DFT results

Within SevenNet-l3i5 (machine-learned potential), Mo2Si3C5 (R3m) is found to have a shear modulus (Hill average) of 74.65 GPa, a Young's modulus (Hill average) of 201.6 GPa, an elastic constant C11 of 367.6 GPa, an elastic constant C12 of 173.6 GPa, an elastic constant C13 of 131.7 GPa and an elastic constant C33 of 409.6 GPa.
Within r2SCAN+D3(BJ), BiRhI₆ (#5) (-1.5% [100] uniaxial strain) is found to have a longest distance from I to its first shell of neighbours of 3.050 Å and a mean transverse strain of 0.378 %.
Zn₃SnTe₄ (#121) was studied in GGA-PBEsol, where its formation energy equals -0.22 eV per atom.
Within HSE06+D3(BJ), laitakarite (Bi₄Se₃) (-1.5% [11̄00] uniaxial strain) is found to have a volume of 28.6 Å³ per atom. When unstrained Bi4Se3 (R-3m) is measured, the volume is 30.08 Å³/atom (diffraction).
Within WC, ZrNiCuAl (#187) is found to have a formation energy of -0.52 eV per atom.
Ga₇P₂As₂Sb₃ (#160) (in the unit cell of In₇P₂As₂Sb₃) was studied in r²SCAN, where its mean distance to the nearest neighbour equals 2.626 Å and its mean distance from the Ga site to its 4 nearest neighbours equals 2.707 Å.
Within DSH, NaMg₂AlS₄ (#121) (under biaxial strain of -2.4% in the (100) plane) is found to have a computed smallest direct gap of 5.589 eV.
Within rev-vdW-DF2, Sb₂Te₅ (#12) is found to have a volume of 35.3 Å³ per atom.
Within Tersoff (force field), Ge₃Si (#115) (+3% [001] uniaxial strain) is found to have a volume of 22.2 Å³ per atom.
HfMoSe₂Te₂ (#187) was studied in optB88-vdW, where its volume equals 25.4 Å³ per atom.
BeCdGeS₃O (#1) (under biaxial strain of -1% in the (010) plane) was studied in WC, where its computed band gap equals 1.69 eV.
Within GGA-PBEsol, VZrCN (P4/nmm) is found to have an elastic constant C33 of 403.8 GPa, an elastic constant C44 of 130.3 GPa, a Poisson's ratio (Hill average) of 0.246, a longitudinal speed of sound in a polycrystal of 8.512 km/s, a transverse speed of sound in a polycrystal of 4.941 km/s and an elastic Debye temperature of 743.8 K.